When MnVO3 (No. 2) is calculated with r²SCAN+U, the compression modulus is 166 GPa. We ran r²SCAN+U on Cr4Sb2O9 (No. 15) and found that its compression modulus is 127 GPa. When Cs2CuAlCl5F (No. 2) is calculated with r2SCAN, the compression modulus is 8 GPa. When Dy(CN2)F (No. 63) is calculated with r2SCAN, the compression modulus is 94 GPa. We ran r2SCAN on Y2ScNi (No. 62) and found that its compression modulus is 57 GPa. We ran r2SCAN on FeSc15O24 (No. 148) and found that its compression modulus is 183 GPa. When InTaO3 (No. 227) is calculated with r2SCAN, the compression modulus is 140 GPa. When Al2Te3 (Cc) is calculated with r²SCAN+rVV10, the compression modulus is 31 GPa. We ran r2SCAN on Zr7Ni8Sb8 (No. 216) and found that its compression modulus is 125 GPa. We ran r2SCAN on LaYRu4Si4 (No. 123) and found that its compression modulus is 140 GPa. When LiTl5Ag4S10 (Pc) is calculated with r²SCAN+rVV10, the compression modulus is 51 GPa. We ran r2SCAN on LaMo6S8 (R-3) and found that its compression modulus is 89 GPa. When Zn3Ti2GeN6 (No. 8) is calculated with r2SCAN, the compression modulus is 171 GPa. When LiThPtIn (No. 216) is calculated with r2SCAN, the compression modulus is 106 GPa. When HfSn2 (No. 70) is calculated with r2SCAN, the compression modulus is 66 GPa. We ran r²SCAN+rVV10 on AsON (No. 24) and found that its compression modulus is 47 GPa. When Hf4O2N3 (R-3m) is calculated with r2SCAN, the compression modulus is 119 GPa. When Ta3Ag2Au2 (No. 139) is calculated with r2SCAN, the compression modulus is 166 GPa. When Y3AlO6 (Cmc21) is calculated with r²SCAN+rVV10, the compression modulus is 157 GPa. When Sn3As2Te2S4 (No. 166) is calculated with r²SCAN+rVV10, the compression modulus is 44 GPa. We ran r2SCAN on dimorphite (As4S3) and found that its compression modulus is 6 GPa. Measurements on it find a bulk modulus of 17 GPa (β, 298 K, isothermal). When D022 VAl3 (No. 139) is calculated with r2SCAN, the compression modulus is 132 GPa. We ran PBEsol on CaSnAs (P4/nmm) and found that its compression modulus is 46 GPa. When Ni-diopside (CaNiSi2O6) is calculated with r2SCAN, the compression modulus is 126 GPa. As measured, it has a bulk modulus of 124 GPa (single crystal, single-crystal X-ray P-V data to 7.76 GPa). When NiGaGe (No. 216) is calculated with r2SCAN, the compression modulus is 121 GPa. When Cd14SnSe16 (No. 35) is calculated with r²SCAN+rVV10, the compression modulus is 44 GPa. We ran r²SCAN+rVV10 on Ag2HgSnTe2Se2 (No. 5) and found that its compression modulus is 36 GPa. When KMoO3 (Cmcm) is calculated with r2SCAN, the compression modulus is 155 GPa. When BaZn2(AsO4)2 (No. 15) is calculated with r2SCAN, the compression modulus is 52 GPa. When Ba2Mg2CuP3 (No. 194) is calculated with r²SCAN+rVV10, the compression modulus is 60 GPa. We ran r2SCAN on Tl2SiO5 (No. 15) and found that its compression modulus is 124 GPa. We ran r²SCAN+U on CuMnTeO6 (P42nm) and found that its compression modulus is 192 GPa.